Computed values

## HfGeO4 [P-4m2], on the lattice of HfTiO4
GW (G₀W₀@PBE) results
calculated smallest direct gap: 1.814 eV

## CaIn2Si2 [P4mm], +3% biaxial strain in the (001) plane
PBE+D3 results
volume: 29 Å³ per atom

## 8H-SiC, +1.6% uniaxial strain along [1-100]
PBE results
mean transverse strain: -0.218 %

## ordered W0.25Mo0.75Te2 [Pmm2], +2% uniaxial strain along [001]
rev-vdW-DF2 results
volume: 26 Å³ per atom

## CoNiSi4 [R-3m]
PBEsol results
density of states within about 0.2 eV of the Fermi level: 0.177 states/eV per atom

## NaCl-type AgCl, +2.4% biaxial strain in the (111) plane, other dimensions held
PBEsol results
energy relative to the unstrained cell: 7.554 meV/atom
mean in-plane stress, positive in tension: 2.502 GPa

## Bi [Im-3m]
PBEsol results
volume: 30 Å³ per atom
experiment: Bi (R-3m): volume = 34.99 Å³/atom (4 K, diffraction)

## cubic LuH2, -2% biaxial strain in the (001) plane
PET-OMat-S (machine-learned potential) results
volume: 10 Å³ per atom
experiment: unstrained LuH2 (Fm-3m): volume = 10.62 Å³/atom (diffraction)

## ordered Ge0.25Si0.75O2 [C2], -1.5% uniaxial strain along [010], other dimensions held
HSE06@PBE results
calculated band gap: 6.8 eV

## ReCrSr2O6 [Fm-3m]
PBE+U results
remark: doubtful
density of states within about 0.2 eV of the Fermi level: 0.267 states/eV per atom
spin polarisation near the Fermi level: -100 %
largest spin moment on one atom: 2.682 μB

## NiPdMnFe [Pmmm], -2% uniaxial strain along [010]
PBE results
density of states within about 0.2 eV of the Fermi level: 1.037 states/eV per atom
mean Fermi velocity: 3.144 10⁵ m/s
spin polarisation near the Fermi level: -54.33 %
largest spin moment on one atom: 3.463 μB
energy relative to the unstrained cell: 1.373 meV/atom
uniaxial stress, positive in tension: -1.613 GPa

## VGaC2 [Cm], +4.5% biaxial strain in the (001) plane
PBEsol results
energy relative to the unstrained cell: 37.95 meV/atom
mean in-plane stress, positive in tension: 11.12 GPa

## YAl2BSb4 [P3m1], on the lattice of ScAl2BSb4
PBE results
remark: doubtful
density of states within about 0.2 eV of the Fermi level: 0.059 states/eV per atom

## PtNi2Pd2Si3 [Pm]
PBEsol results
calculated band gap: 0.0 eV

## NiCoRu2Si8 [R3m]
SevenNet-l3i5 (machine-learned potential) results
lowest optical phonon at the zone centre (negative if imaginary): 71.73 cm⁻¹

## MoNbS4 [Cm]
r²SCAN+rVV10 results
volume: 19 Å³ per atom